[PBE+rVV10L] NaYIr5Ag5 (Cmm2), at a pressure of 6 GPa: DOS near E_F (about ±0.4 eV) = 0.620 states/eV per atom
[DFT-PBE] Ru2IrCuAl4 (Pmmm), +0.75% biaxial strain in the (100) plane: lattice constant a = 3.027 Å, unit cell dimension b = 4.242 Å, cell length c = 8.505 Å, density = 8.603 g/cm^3, average nearest-neighbour interatomic distance = 2.582 Å, minimum first-shell coordination distance d_min of Cu = 2.606 Å
[DFT-PBEsol] Ta3Nb3Ga2 (Pmm2), ε_[100] = -1%, uniaxial: mean atomic volume = 17 A^3/atom
[DFT-PBE] Pr3Ni3Pb4 (I-43d): lattice constant a = 9.896 Å
[revPBE] Nb4IrCu3 (P4/mmm), constrained to the Zr4IrCu3 lattice: DOS near E_F (about ±0.2 eV) = 1.169 states/eV per atom
[RPBE+D3] stannic oxide (P6222) (remark: doubtful): orientationally averaged effective hole mass (harmonic average) = 6.615 m₀
[PW91] CsBa2 (P63/mmc), on the lattice of CsK2: theoretical band-gap energy = 0.0 eV
[MACE-MPA-0 (machine-learned potential)] Zn4S3Se (P3m1): enthalpy of formation = -0.8 eV atom⁻¹
[MACE-MPA-0 (machine-learned potential)] HgPb2TeO6 (Fm-3m) (remark: without LO-TO splitting): maximum zone-center phonon frequency (no LO-TO splitting) = 710 cm-1
[HSE06@PBE] AgLiSb2F12 (R-3m), at 2.5 GPa: theoretical band-gap energy = 3.7 eV
[PBE0@PBE] B8N7Sb (Fmm2): theoretical lowest direct band-gap energy E_dir = 2.867 eV
[MACE-MPA-0 (machine-learned potential)] SnSi3Ge4 (Pm): mean atomic volume = 23 A^3/atom
[DFT (LDA)] CoPt2Ni (Cmmm): net magnetization = 0.8 Bohr magnetons per atom
[DFT (r2SCAN)] VWO5 (Pmn21), FM spin arrangement: net magnetization = 0.1 Bohr magnetons per atom
[DFT (r2SCAN)] fluorite-type cobalt disilicide: mean atomic volume = 13 A^3/atom [expt.: volume = 12.87 Å³/atom (diffraction)]
[SevenNet-0 (machine-learned potential)] MnNiTe2 (P-3m1): mean atomic volume = 21 A^3/atom